First-principles data

formula & symmetry & case & theory & remark & result & measured \\
\hline
GdHf$_2$SiC & Cmcm, #63 & - & PBE+U & - & lattice constant a 3.677 Å; lattice constant b 13.04 Å; lattice constant c 8.168 Å & - \\
LiCdF3 & Pm-3m & - & HSE06@PBE & - & calculated smallest direct gap 3.939 eV & - \\
LaLiOS & P4/nmm, #129 & - & r²SCAN & doubtful: it includes the strain energy of another functional's geometry & formation energy -2.8 eV/atom & - \\
PtSeTe & P3m1 & at 3 GPa & PBE+D3(BJ) & - & density of states at the Fermi level 0.357 states/eV per atom & - \\
KBiZr2O6 & Pmm2 & - & HSE06@PBE & - & calculated smallest direct gap 4.811 eV & - \\
Li2SnN2 & P-3m1 & - & PBE0 & - & calculated band gap 3.9 eV & - \\
CoNiCuIn & F$\bar{4}$3m, #216 & - & GGA-PBEsol & - & volume 13 Å³/atom & - \\
Ga$_5$SbP$_2$As$_4$ & R3, #146 & - & MACE-MPA-0 (machine-learned potential) & - & volume 24 Å³/atom & - \\
ordered ZnGa$_{0.5}$Al$_{1.5}$O$_4$ & Cm, #8 & +2.4% biaxial strain in the (100) plane & GGA-PBEsol & - & lattice constant a 16.86 Å; lattice constant b 3.165 Å; lattice constant c 5.481 Å; density 4.678 g/cm³; mean distance to the nearest neighbour 1.922 Å; shortest distance from Ga to its first shell of neighbours 1.857 Å & - \\
ScTaB$_2$ & Pmn2$_1$, #31 & +0.75% biaxial strain in the (010) plane & GGA-PBEsol & - & volume 12 Å³/atom & - \\
TiIrAl$_2$ & I4/mmm, #139 & - & DFT-LDA & - & net magnetic moment 0.3 μB/atom & - \\
ordered CdS$_{0.5}$Se$_{0.5}$ & P3m1, #156 & +1.5% uniaxial strain along [0001], other dimensions held & MACE-MPA-0+D3(BJ) (machine-learned potential) & without LO-TO splitting & highest zone-center phonon frequency 248 cm-1 & - \\
CsGaSeTe & Fmmm, #69 & - & PET-OMAD-S (machine-learned potential) & without LO-TO splitting & highest zone-center phonon frequency 242 cm-1 & - \\
InAl3As4 & P-43m & +2.25% uniaxial strain along [001] & PET-OMAD-S (machine-learned potential) & - & volume 24 Å³/atom & - \\
MgCNi3 & Pm-3m & -1.6% uniaxial strain along [001] & GGA-PBE & - & density 6.380 g/cm³; mean distance to the nearest neighbour 2.056 Å; shortest distance from Ni to its first shell of neighbours 1.879 Å; longest distance from Ni to its first shell of neighbours 1.918 Å; mean transverse strain 0.407 % & - \\
K2MnV2O7 & P-421m & - & PBE+U & - & net magnetic moment 0.4 μB/atom & - \\
ordered Sr$_{0.5}$Ca$_{0.5}$HfO$_3$ & P4mm, #99 & on the lattice of SrCaTi2O6 & GGA-PBEsol & - & calculated band gap 3.9 eV & - \\
BaBiO$_2$Br & I4mm, #107 & - & SCAN & doubtful: it includes the strain energy of another functional's geometry & formation energy -2.0 eV/atom & - \\
Cu$_2$Pt & Immm, #71 & - & GGA-PBEsol & - & density of states within about 0.2 eV of the Fermi level 0.413 states/eV per atom; mean Fermi velocity 6.436 10⁵ m/s; Drude plasma energy (mean over directions) 6.234 eV; resistivity times mean free path, ρλ (mean over directions) 8.991 10⁻¹⁶ Ω m² & - \\
ordered HfSn$_{0.5}$Ge$_{0.5}$O$_4$ & Cmm2, #35 & - & GGA-PBEsol & - & volume 12 Å³/atom & - \\
CuPt-ordered GaP$_{0.5}$As$_{0.5}$ & R3m, #160 & - & GFN1-xTB (tight binding) & - & volume 23 Å³/atom & - \\
Cr$_3$FeO$_6$ & R3, #146 & -1% biaxial strain in the (0001) plane & GGA-PBEsol & - & largest spin moment on one atom 3.975 μB & - \\
alpha-cesium lead triiodide & Pm$\bar{3}$m, #221 & - & GGA-PBEsol & - & volume 49 Å³/atom & CsPbI3 (Pnma): volume = 44.51 Å³/atom (295 K, diffraction) \\
YNb & P$\bar{6}$m2, #187 & - & PET-OMAD-S (machine-learned potential) & - & shear modulus (Hill average) 13.44 GPa; Young's modulus (Hill average) 38.26 GPa; elastic constant C11 96.61 GPa; elastic constant C12 87.25 GPa; elastic constant C13 59.90 GPa; elastic constant C33 147.0 GPa & - \\